Q: What does DFT-r2SCAN give for InAl4N5 in Cmc21?
A: The crystal density is 4.31 g/cc, the energy above the convex hull of competing phases is 24 meV atom⁻¹ and the cohesive energy is 5.37 eV/atom.

Task: estimate the DFT-HSE06 result for the rubidium cadmium oxide Rb2CdO2 in I4/mmm.
Answer: calculated minimum direct band gap 3.03 eV

Q: What does DFT-HSE06 give for BaCaSiO4 in P2_12_12_1?
A: The calculated minimum direct band gap is 6.77 eV.

Q: What does DFT-r2SCAN give for CsBa11La4Au24Zn8 in P6/mmm?
A: The bulk modulus K is 50 GPa.

Q: What does DFT-PBEsol give for Sr2HfGeO6 in I4_1/amd?
A: The crystal density is 7.02 g/cc and the energy above the convex hull of competing phases is 34 meV atom⁻¹.

Q: What does DFT-r2SCAN give for the (0001) surface of titanium tin carbide Ti4Sn2C3 in R-3m?
A: The surface energy γ is 0.66 J/m^2.

Task: estimate the RPBE result for the CsCl-type LiAu(110) surface (remark: on (110), next to Au).
Answer: E_ads(dissociated H2, adjacent fragments, RPBE) 0.34 eV

Task: estimate the DFT-HSE06 result for Sr2PbO4 in Pbam.
Answer: calculated minimum direct band gap 2.83 eV
Measurements on it find a band gap of 1.75 eV (orthorhombic Pbam, powder, 300 K, UV-Vis diffuse reflectance).

Q: What does r2SCAN+U, at the ground state's structure give for YAlBr6 in C2/c?
A: The estimated energy of the trivalent cerium 5d state below the bottom of the conduction band is 1.00 eV.

Q: What does DFT-r2SCAN give for the (11-28) surface of calcium selenide CaSe in P6_3/mmc?
A: The surface energy γ is 0.69 J/m^2.

Task: estimate the DFT-r2SCAN result for Ba2ScTeO6 in Fm-3m.
Answer: crystal density 6.25 g/cc, energy above the convex hull of competing phases 93 meV atom⁻¹, cohesive energy 5.41 eV/atom and DOS(EF) 0.29 per eV per atom

Task: estimate the DFT-HSE06 result for the strontium tantalum oxide SrTa2O6 in P-31m.
Answer: average volume per atom 14.5 A^3/atom
Experimentally, SrTa2O6 (Pnma) has a volume of 13.12 Å³/atom (diffraction).